Computed values

* ζ-Nb2O5: r2SCAN crystallographic density Dx 5.226 g/cm^3, mean nearest-neighbour (NN) spacing 1.859 Å, unit-cell parameter a 12.80 Å, unit-cell parameter b 4.891 Å, c lattice constant 5.576 Å, angle between the a and c axes of the conventional cell 104.5 °; vs expt.: density 5.29 g/cm³ (B, X-ray), a = 12.73 Å (crystal structure determination, on the paper's own axes)